InGaO3 [R3c], +1.5% biaxial strain in the (0001) plane by AM05 => calculated band gap 1.61 eV [expt.: unstrained InGaO3 (β-Ga2O3 type, C2/m): band gap = 3.3 eV (approximate)]
B-Ta2O5, biaxial ε_∥ = -0.5%, (001) plane by HISS => calculated band gap 5.54 eV [expt.: unstrained Ta2O5 (phase not stated): band gap = 4.2 eV (300 K)]
HfNbRuZn [I4/mmm], sheared by +3.38% between the [001] and [110] axes by DFT (r2SCAN) => calculated band gap 0.00 eV
ZnSiN2 [R3m], at p = 10 GPa by PBE0 => calculated band gap 2.89 eV
C5As4 [R3c] by HSE06+D3(BJ) => calculated band gap 2.79 eV
Ta2ZrN3 [Ima2] by HSE12s => calculated band gap 0.00 eV
B2NP [Pmn2_1], uniaxial [010] strain of -2.25%, laterally clamped by r2SCAN0 => calculated band gap 2.16 eV
fluorite-type SrCl2 [Fm-3m] by DFT-LDA => calculated band gap 4.98 eV [expt.: band gap = 7.5 eV (Cl K and L2)]
PdSi2P3 [Imm2], keeping the NiSi2P3 lattice by PBEsol+DMFT => calculated band gap 0.00 eV
W2Ti2S7Se [P3m1], biaxial ε_∥ = +1.5%, (0001) plane by HSE06+D3(BJ) => calculated band gap 0.00 eV
Sn5GeSi3C [Cm], (001) biaxial strain, ε_∥ = -4.5%, ε_⊥ = 0 by HSE12 => calculated band gap 0.00 eV
TaNb2Ti2Mo [Cmmm] by DFT (r2SCAN) => calculated band gap 0.00 eV